1. ordered Sn0.25Si0.25Ge0.5 (space group #122), biaxially strained by -3% in the (001) plane: DFT (PBEsol) calculated maximum gap around the Fermi energy 0.236 eV, calculated electronic gap between occupied and empty levels 0.236 eV
2. c-boron monoarsenide, S_As, sublattice concentration 1/16: GFN1-xTB (tight binding) calculated maximum gap around the Fermi energy 1.393 eV, calculated electronic gap between occupied and empty levels 0.000 eV; vs expt.: undoped BAs (cubic (zinc blende), F-43m): band gap = 1.82 eV (single crystal, 300 K, UV-visible absorption)
3. tin(IV) oxide (SnO2) (space group #61), Va_O^{0} (site 2 of 2), supercell of 48 atoms: HSE06+D3(BJ)-ATM (remark: doubtful) calculated maximum gap around the Fermi energy 1.555 eV; vs expt.: undoped SnO2 (phase not stated): band gap = 3.6 eV (bulk, approximate)
4. ordered In0.5Al0.5As (space group #160): DFT (r2SCAN) calculated maximum gap around the Fermi energy 1.060 eV, calculated electronic gap between occupied and empty levels 1.060 eV
5. GeSeSn2Te2 (space group #156), Bi_Te (6-fold site), sublattice concentration 1/8: DFT (r2SCAN) calculated maximum gap around the Fermi energy 0.219 eV, calculated electronic gap between occupied and empty levels 0.000 eV
6. Eu3O12Sb5 (space group #217), O_i^{0}, supercell of 40 atoms: hybrid DFT (HSE06) (remark: doubtful) calculated maximum gap around the Fermi energy 1.848 eV
7. barium dichloride (BaCl2) (space group #62), Va_Cl^{0} (3-fold site), supercell of 24 atoms: DFT (PBEsol) calculated maximum gap around the Fermi energy 4.016 eV, calculated electronic gap between occupied and empty levels 0.490 eV
8. 6H-Ba4O9Ta2 (space group #176), Va_Ba^{0} (site 3 of 3), supercell of 30 atoms: SCAN calculated maximum gap around the Fermi energy 4.566 eV, calculated electronic gap between occupied and empty levels 0.144 eV
9. kyanite (Al2O5Si), Va_Al^{0} (site 4 of 4), supercell of 32 atoms: DFT (PBEsol) calculated maximum gap around the Fermi energy 5.096 eV, calculated electronic gap between occupied and empty levels 0.000 eV; vs expt.: undoped Al2O5Si (kyanite, P-1): band gap = 9.4 eV (300 K, normal-incidence specular reflectance)
10. beta-trisilicon tetranitride (space group #176), In_Si, sublattice concentration 1/12: DFT (PBE) (remark: doubtful: the moment doesn't fit the electron count, so bands are partly filled on this k-mesh) calculated maximum gap around the Fermi energy 3.936 eV, calculated electronic gap between occupied and empty levels 0.000 eV; vs expt.: undoped Si3N4 (amorphous): band gap = 5.0 eV (stoichiometric)
11. Ge3N8Si2Zr (space group #44): DFT (LDA) calculated maximum gap around the Fermi energy 1.977 eV, calculated electronic gap between occupied and empty levels 1.977 eV
12. AlGa2N3 (space group #186): DFT (r2SCAN) calculated maximum gap around the Fermi energy 2.995 eV, calculated electronic gap between occupied and empty levels 2.995 eV; vs expt.: AlGa2N3 (alloy, P63mc): band gap = 4.09 eV (film, photoluminescence peak)